| compound | space group | case | functional | remark | result | expt. |
|---|---|---|---|---|---|---|
| WMo3S8 | Imm2, No. 44 | - | rev-vdW-DF2 | - | calculated min. direct gap 1.508 eV | - |
| BaCu2O2 | I41/amd, No. 141 | (100) in-plane biaxial strain of -1.5% | rigid-ion Morse (force field) | - | volume per atom 15.7 Å³ per atom | unstrained BaCu2O2 (I41/amd): volume 16.48 Å³/atom (diffraction) |
| Cd2SSe | R-3m | - | LDA (VWN) | - | average Fermi velocity 3.703 10⁵ m/s | - |
| CuZn5Te6 | P3m1, No. 156 | - | PET-OMat-S (machine-learned potential) | without LO-TO splitting | top zone-centre optical mode 191 1/cm | - |
| BaTi2HfO6 | R32, No. 155 | - | GGA-PBE | - | total magnetic moment per atom 0.17 μB per atom | - |
| MgZn4O5 | C2/m | -1% biaxial strain in the (001) plane | rigid-ion Morse (force field) | - | strain energy per atom 2.178 meV atom⁻¹; mean in-plane normal stress in the tension-positive convention -3.884 GPa | - |
| MgAgCu | Imma | - | r²SCAN | - | electronic density of states near the Fermi level (within about 0.2 eV) 0.369 states/eV per atom | - |
| monoclinic Li2ZrO3 | - | (001) in-plane biaxial strain of -3% | GGA-PBE | - | lattice constant a 5.283 angstrom; lattice parameter b 8.804 angstrom; unit-cell parameter c 5.451 angstrom; density ρ 4.293 g/cm³; avg. NN distance r_NN 2.068 angstrom; min. Li–1NN distance 2.049 angstrom | Li2ZrO3 (C2/c): a = 5.422, b = 9.022, c = 5.419 Å (neutron powder diffraction, on the paper's own axes); unstrained Li2ZrO3 (C2/c): density 4.15 g/cm³ |
| SnC | P63mc, No. 186 | - | GGA-PBE | - | G_Hill 85.52 GPa; VRH-averaged elastic modulus E 208.3 GPa; elastic stiffness coefficient c11 246.6 GPa; elastic stiffness coefficient c12 75.08 GPa; elastic stiffness coefficient c13 47.01 GPa | - |
| GeSSe | P3m1, No. 156 | - | DFT-LDA | - | G_Hill 16.25 GPa; VRH-averaged elastic modulus E 42.97 GPa; elastic stiffness coefficient c11 100.5 GPa; elastic stiffness coefficient c12 54.73 GPa; elastic stiffness coefficient c13 25.71 GPa; elastic stiffness coefficient c33 31.85 GPa | - |
| Mn2P | P-62m, No. 189 | - | GGA-PBE | - | electronic density of states near the Fermi level (within about 0.2 eV) 0.882 states/eV per atom; degree of spin polarisation around E_F 50.63 %; largest local spin magnetic moment μ_spin 2.697 Bohr magnetons | ordered moment 0.02 μB (hexagonal, for Mn, 4.2 K, Mn I site) |
| Ti2ZrMoC4 | C2/m | -1.5% biaxial strain in the (001) plane | GGA-PBE | - | volume per atom 10.6 Å³ per atom | - |
| Ba2SnTiO6 | Pmm2, No. 25 | - | rigid-ion Morse (force field) | doubtful; without LO-TO splitting | top zone-centre optical mode 689 1/cm | - |
| Al5GaSb6 | P31m, No. 157 | - | GGA-PBE | - | volume per atom 30.1 Å³ per atom | - |
| TiVO3 | R-3 | +2% biaxial strain in the (0001) plane | SevenNet-0 (machine-learned potential) | not the ground state | strain energy per atom 5.589 meV atom⁻¹; mean in-plane normal stress in the tension-positive convention 4.211 GPa | - |
| SbTaO4 | Cmmm, No. 65 | - | GGA-PBEsol | - | G_Hill 61.56 GPa; VRH-averaged elastic modulus E 163.7 GPa; Poisson's ratio (Voigt–Reuss–Hill average) 0.330; longitudinal wave speed c_L in a polycrystal 5.669 km s⁻¹; transverse sound velocity v_t of the polycrystalline aggregate 2.856 km s⁻¹ | - |
| VSn2S6 | - | 2D form | WC | doubtful | calculated band gap E_g 0.00 eV | - |
| HfZrS2Se2 | P-3m1, No. 164 | +3% strain applied along the [1-100] axis | PBE+D3(BJ) | without LO-TO splitting | top zone-centre optical mode 318 1/cm | - |
| B2 LaMg | Pm-3m | - | GGA-PBEsol | without LO-TO splitting | top zone-centre optical mode 203 1/cm | - |
| MgRh2Sn | Fm-3m, No. 225 | - | GGA-PBE | - | volume per atom 16.0 Å³ per atom | - |
| Sb2Te3 | - | 2D form, strained -1% along both in-plane axes | r²SCAN | - | strain energy per atom 1.692 meV atom⁻¹; average in-plane stress σ_2D (+ tensile, − compressive) -0.869 N/m | - |
| FeNiS4 | P2/m, No. 10 | - | GGA-PBE | - | electronic density of states near the Fermi level (within about 0.2 eV) 0.556 states/eV per atom | - |
| VReS2Te2 | P-6m2, No. 187 | (0001) in-plane biaxial strain of +3% | PBE+D3(BJ) | - | strain perpendicular to the (0001) plane -1.656 % | - |
| MgZnO2 | P-6m2, No. 187 | (10-10) in-plane biaxial strain of -2.25% | GGA-PBEsol | - | unit-cell parameter c 4.180 angstrom; density ρ 4.597 g/cm³; avg. NN distance r_NN 2.012 angstrom; min. O–1NN distance 2.012 angstrom; largest O–ligand distance in the first coordination shell 2.090 angstrom; strain perpendicular to the (10-10) plane 2.766 % | - |